First-principles data

Mg₄Pt₂GaGe in P4/mmm, No. 123
functional: DFT (r2SCAN)
redness a* less yellowness b*: -4.6

Mn2Fe5Al in R-3m, (10-10) surface
functional: DFT (r2SCAN)
work function: 3.99 eV

ScCrTeO6 in P321
functional: DFT (r2SCAN)
Debye mean of the sound speeds: 4.59 km/s
highest sound speed in any direction: 7.90 km/s
lowest sound speed in any direction: 3.62 km/s
acoustic impedance of a polycrystal: 40.2 MRayl
least lattice thermal conductivity at 300 K by Cahill's model: 1.36 W/(m K)

half-Heusler ZrNiSn in F4̄3m, No. 216
functional: hybrid DFT (HSE06)
volume: 18.9 Å³/atom
experimental value: volume = 19.04 Å³/atom (diffraction)

Ni₅SnAs₂ in Immm, No. 71
functional: DFT (r2SCAN)
bulk modulus: 162 GPa

ZrMo7 in P4/mmm, (211) surface
functional: DFT (r2SCAN)
surface energy: 3.09 J/m2

MgGa2GeN4 in I-42m, gap: HSE06, wavelength: 532, thickness: 500
functional: r2SCAN with independent particles and HSE06's gap, where absorption reaches 1 per μm
photon energy at which absorption reaches 1 per μm: 3.49 eV

AgPS₃ in C2/m, No. 12
functional: hybrid DFT (HSE06)
calculated least direct gap: 2.63 eV

La4Te7 in P-4b2
functional: r2SCAN+rVV10
density: 6.48 g/cm³
energy above competing phases: 16 meV/atom
cohesive energy: 4.87 eV/atom
states at Fermi level: 0.14 per eV per atom

ordered CuGaTe₀.₅Se₁.₅ in C2, No. 5
functional: hybrid DFT (HSE06)
calculated band gap: 1.31 eV

CaNi₃ in R3̄m, No. 166
functional: revTPSS
volume: 13.9 Å³/atom

TaTe₅ in Cmcm, No. 63
functional: vdW-DF3-opt2
calculated band gap: 0.00 eV

Cu3InO6 in Cmmm
functional: DFT (r2SCAN)
calculated least direct gap: 0.52 eV

InTe-II
functional: r2SCAN+rVV10
bulk modulus: 49 GPa
experimental value: bulk modulus = 69.7 GPa (6-coordinate)

CaPtGe₂ in Immm, No. 71
functional: DFT (r2SCAN)
bulk modulus: 100 GPa

CaBi2O6 in P-31m
functional: a fit to the RPA's screening (on r2SCAN's bands)
inverse range of the screening: 1.35 Å⁻¹

Mg₂InSbN₄ in Pc, No. 7, temperature: 900, bands: hse06, carriers: electrons, doping: 19
functional: r2SCAN's bands fitted to HSE06's (with spin-orbit coupling)
band gap of the bands used, in HSE06 with spin-orbit coupling: 2.34 eV

Cu₃NbO₄ in I4̄2m, No. 121
functional: DFT (r2SCAN)
volume: 12.3 Å³/atom

Sc₂GeTe₄ in C2/m, No. 12
functional: Boltzmann equation in r2SCAN
mean width of the phonons, as a share of their frequency, at 300 K by the Boltzmann equation in r2SCAN: 8.69 %

monoclinic MnSb₂S₄
functional: hybrid DFT (HSE06)
calculated band gap: 1.82 eV
experimental value: MnSb2S4 (phase not stated): band gap = 1.0 eV (600 to 750 K, thermal gap, electrical conductivity)

SrGe₆N₈(110) in Imm2, No. 44
functional: DFT (r2SCAN)
ionization energy: 4.74 eV

Li₂EuSiS₄ in I4̄2m, No. 121
functional: DFT (r2SCAN)
remark: the magnetic order is undecided
net moment: 0.88 μB/atom

YGe3 in Cmcm, (131) surface
functional: DFT (r2SCAN)
surface energy: 0.91 J/m2

monoclinic AlNbO₄ in C2/m, No. 12
functional: DD-RSH-CAM with spin-orbit coupling
calculated band gap: 6.76 eV

MoCuZn2 in P4/mmm, spin-orbit: if heavy
functional: DFT (r2SCAN)
logarithmic mean energy of the phonons that couple in r2SCAN, with any correction for spin-orbit coupling: 18.3 meV
product of λ and the phonons' mean square energy: 69 meV²

grattarolaite (Fe₃O₃(PO₄)) in R3m, No. 160
functional: r2SCAN+U
largest atomic moment: 3.85 μB
magnetisation: 0.00 T
lead of parallel spins over the best other order: -171 meV per magnetic atom
experimental value: ordered moment = 4.14 μB (for Fe, at 4.5 K, by neutron diffraction, on a powder)

hcp Zn
functional: DFT (r2SCAN)
shear modulus: 45 GPa
Young's modulus: 113 GPa
experimental value: shear modulus = 43 GPa (293 K), Young's modulus = 104.5 GPa (298 K, commercial purity)

Li3RuO4 in P2/c
functional: DFT (r2SCAN)
net moment: 0.00 μB/atom

Rh₄ZnSi₂ in P4/mmm, No. 123
functional: DFT (r2SCAN)
bulk modulus: 229 GPa

V₂NH in R3̄m, No. 166, gap: HSE06, wavelength: 365, period: 100, width: 30, height: 150
functional: Meep, on PBEsol
wire grid's extinction ratio at 365 nm: 34.1 dB
wire grid's transmittance at 365 nm: 71 %

stannite Cu₂CdSnSe₄ in I4̄2m, No. 121
functional: r2SCAN+rVV10
shear modulus: 21 GPa
Young's modulus: 57 GPa

HgGe₂Sb₂(101̄4) in R3̄m, No. 166
functional: r2SCAN+rVV10
surface energy: 0.55 J/m2